First-principles data

SrCeN2 [R-3m] | r2SCAN meta-GGA (remark: without LO-TO splitting) | ω_max(Γ): 498 1/cm
beta-FeSe [P4/nmm, no. 129] | r2SCAN+rVV10 (remark: without LO-TO splitting) | ω_max(Γ): 277 1/cm
AuLiF6 [R-3, no. 148] | r2SCAN meta-GGA (remark: without LO-TO splitting) | ω_max(Γ): 627 1/cm
ordered In0.5Ga0.5F2 [C2/c, no. 15] | r2SCAN meta-GGA (remark: has imaginary modes; without LO-TO splitting) | ω_max(Γ): 553 1/cm
Cu2CsCl3 [Cmcm, no. 63] | r2SCAN+rVV10 (remark: has imaginary modes; without LO-TO splitting) | ω_max(Γ): 284 1/cm
Cu2F5 [C2/c, no. 15] | r2SCAN meta-GGA (remark: without LO-TO splitting) | ω_max(Γ): 560 1/cm
CuSO4 [Pnma] | r2SCAN meta-GGA (remark: without LO-TO splitting) | ω_max(Γ): 1194 1/cm; vs lab value: highest zone-centre phonon 1195 cm⁻¹ (powder, Raman)
LiNb3O8 [Cm] | r2SCAN meta-GGA (remark: without LO-TO splitting) | ω_max(Γ): 963 1/cm